First-principles data

A neutral Ti vacancy (site 1 of 2) in CuFeTi2O6 (R3) (40-atom cell) was studied in PBEsol, where its largest spin moment on one atom equals 3.600 μB.
Within r2SCAN, cesium nickel trichloride (CsNiCl3) (P6_3/mmc, #194) is found to have a largest spin moment on one atom of 1.582 μB. When CsNiCl3 (P63/mmc) is measured, the ordered moment is 0.9 μB (for Ni, neutron diffraction).
Within PBE, a (100)-oriented surface of GdPd2P2 (I4/mmm, #139) (4.1 Å film) is found to have a largest spin moment on one atom of 6.862 μB.
copper chromium disulfide (CuCrS2) (R3m, #160) was studied in PBE, where its largest spin moment on one atom equals 3.138 μB. In experiments on it, the ordered moment is 2.37 μB (for Cr, by neutron diffraction).